α-LiAlO2 (space group R-3m), Ge substituting for Al, under +1% of biaxial strain in the (0001) plane ({111} on the underlying cubic axes), 1 in 13
functional: vdW-DF-C09
net μ_spin per cell: 1 Bohr magnetons
maximum local spin moment: 0.307 Bohr magnetons

silver (111) surface, t_film = 16.8 Å
functional: SCC-DFTB (tight binding)
N(E) within ~0.2 eV of E_F: 0.335 states/eV per atom

RuNiAl2 (space group P4/mmm, tetragonal), substitutional Ir on the Ru site, 1 out of 8
functional: DFT-PBE
substitutional energy: -0.67 eV

CoPt2Ni (110) surface (space group Pmmm, orthorhombic), t_film = 4.3 Å
functional: DFT-PBEsol
net magnetic moment μ: 0.92 μ_B/atom

HfSnS2Se2, sheet
functional: DFT-PBEsol
N(E) within ~0.4 eV of E_F: 0.151 states/eV per atom
ΔE_mix vs. isostructural 2D HfSSe and 2D SnSSe: 43.84 meV atom⁻¹

CsAlS2 (space group Fd-3m, cubic)
functional: MACE-MPA-0 (machine-learned potential)
volume: 33.7 Å³ per atom

Sn2S3Se (space group Pm, monoclinic), sheet, 3 layers thick
functional: DFT-HSE06
calculated E_g^dir: 1.652 eV

Ni3Al4 (space group C2/m), (001) surface, 9.0 Å film
functional: DFT-PBEsol
work function: 4.52 eV

BiSbTe3 (space group P2/m), sheet, 2 layers
functional: DFT (LDA)
calculated E_g^dir: 0.438 eV

HfMo2 (space group Fd-3m, cubic), neutral Mo antisite on the Hf site, 24-atom supercell, Mo-rich conditions
functional: LAK
defect formation energy: 1.04 eV

CaFeP2O7 (space group P-1, triclinic)
functional: DFT-PBEsol
lattice parameter a: 6.435 Å
b lattice parameter: 6.455 Å
lattice parameter c: 6.592 Å

InGa5Te6 (space group Cm, monoclinic), neutral In antisite on the Ga site (site 2 of 5), pure-element reservoirs, 36-atom supercell
functional: DFT (LDA)
remark: doubtful: it includes the strain energy of another functional's geometry
defect formation energy: 0.13 eV

Mo3Se2S4, sheet
functional: PW91
calculated band gap: 1.58 eV

B2 RuAl (space group Pm-3m), V substituting for Al, 1 in 16
functional: DFT-r2SCAN
N(E) within ~0.4 eV of E_F: 0.654 states/eV per atom

Ti3CrN4 (space group P4/mmm, tetragonal), neutral Cr antisite on the Ti site (site 2 of 2), 32-atom host supercell
functional: DFT-PBEsol
N(E) within ~0.4 eV of E_F: 0.448 states/eV per atom
spin polarisation of the electronic states near the Fermi level: -3.32 %
net μ_spin per cell: 1.526 Bohr magnetons
maximum local spin moment: 2.111 Bohr magnetons

PtNiSi2 (010) surface (space group Pmc21, orthorhombic), t_film = 5.7 Å
functional: SevenNet-0 (machine-learned potential)
surface energy: 1.62 J m-2

MgCdSn2O6 (space group R3, rhombohedral), substitutional In on the Sn site (site 2 of 2), with 25% indium
functional: HSE06+D3(BJ)
calculated energy separation between the highest filled and lowest empty states: 0.000 eV

wurtzite zinc telluride (space group P63mc, hexagonal)
functional: r2SCAN+D3(BJ)-ATM
calculated band gap: 1.90 eV
experimental value: ZnTe (P63mc): band gap 2.3 eV (nanostructure, micro-photoluminescence of single nanowires at room temperature)

Pd3Ga7 (space group Im-3m, cubic), neutral Ga antisite on the Pd site, 40-atom host supercell
functional: DFT-PBEsol
N(E) within ~0.4 eV of E_F: 0.214 states/eV per atom

Sn2GeSi5 (space group Pm, monoclinic)
functional: DFT-PBEsol
remark: doubtful: it includes the strain energy of another functional's geometry
enthalpy of mixing ΔH_mix from the Pm end members Sn3Si5 and Ge3Si5: 7.313 meV atom⁻¹

CaMgCl4 (space group C2/m)
functional: PET-MAD-S 1.6+D3(BJ) (machine-learned potential)
G_VRH: 12.93 GPa
Hill-averaged Young's modulus: 32.47 GPa
enthalpy of mixing ΔH_mix from the P-3m1 end members MgCl2 and CaCl2: 19.52 meV atom⁻¹
ν (Hill average): 0.256

In3GaTe4 (100) surface (space group I-42m, tetragonal), t_film = 16.4 Å
functional: DFT-PBE
work function: 4.28 eV

antimony trisulfide (space group R-3m, rhombohedral), sheet, layer number N = 1
functional: rev-vdW-DF2
hole effective mass m_h* harmonically averaged over directions: 0.771 m0

WMoS4 (space group Cm), sheet, 2 layers
functional: optB88-vdW
remark: doubtful
ionisation energy: 5.59 eV